DFT results

Within PBE+D3(BJ), Au₂WS₄ (P4̄2m) (uniaxial strain ∥ [110]: -3%) (remark: without LO-TO splitting) is found to have a highest-frequency Γ mode without LO–TO splitting of 424 cm-1. Within MACE-MPA-0 (machine-learned potential), V₃Mn₃Si₂ (Pm) (remark: without LO-TO splitting) is found to have a highest-frequency Γ mode without LO–TO splitting of 340 cm-1. CaHgF₄ (Cmmm) was studied in SevenNet-l3i5 (machine-learned potential) (remark: without LO-TO splitting), where its highest-frequency Γ mode without LO–TO splitting equals 408 cm-1. Within MACE-MPA-0 (machine-learned potential), B1 niobium carbide (ε_biax = -3% in the (111) plane) (remark: without LO-TO splitting) is found to have a highest-frequency Γ mode without LO–TO splitting of 476 cm-1. As measured, unstrained NbC (Fm-3m) has a zone-centre TO phonon of 17 THz (zone-centre optical mode, TO and LO not distinguished). In₃Ga₂AlAs₆ (P3m1) was studied in PET-OMat-S+D3(BJ) (machine-learned potential) (remark: without LO-TO splitting), where its highest-frequency Γ mode without LO–TO splitting equals 352 cm-1. Within Stillinger-Weber (force field), Cd₃S₂Se (I4̄m2) (remark: without LO-TO splitting) is found to have a highest-frequency Γ mode without LO–TO splitting of 376 cm-1. B2 PtAl (Pm-3m) was studied in PET-MAD-S 1.6 (machine-learned potential) (remark: without LO-TO splitting), where its highest-frequency Γ mode without LO–TO splitting equals 216 cm-1. Within PBEsol, L12 Au₃Ni (Pm3̄m) (external pressure of 6 GPa) (remark: without LO-TO splitting) is found to have a highest-frequency Γ mode without LO–TO splitting of 193 cm-1. Within MACE-MPA-0 (machine-learned potential), SnSb₇ (R3m) (remark: without LO-TO splitting) is found to have a highest-frequency Γ mode without LO–TO splitting of 157 cm-1. ordered Ge₀.₂₅Si₀.₇₅ (Pmn2₁) (ε_biax = -1.5% in the (010) plane) was studied in GFN1-xTB (tight binding) (remark: without LO-TO splitting), where its highest-frequency Γ mode without LO–TO splitting equals 463 cm-1. As measured, Ge0.25Si0.75 (diamond-type random alloy, Fd-3m) has a highest zone-centre phonon of 502 cm⁻¹ (film, 300 K, Raman scattering). Within PET-OMat-S (machine-learned potential), NbCrN₂ (P3m1) (remark: without LO-TO splitting) is found to have a highest-frequency Γ mode without LO–TO splitting of 557 cm-1. Within PET-OMat-S (machine-learned potential), NaAu2Cu2P4 (P-3m1) (remark: without LO-TO splitting) is found to have a highest-frequency Γ mode without LO–TO splitting of 506 cm-1.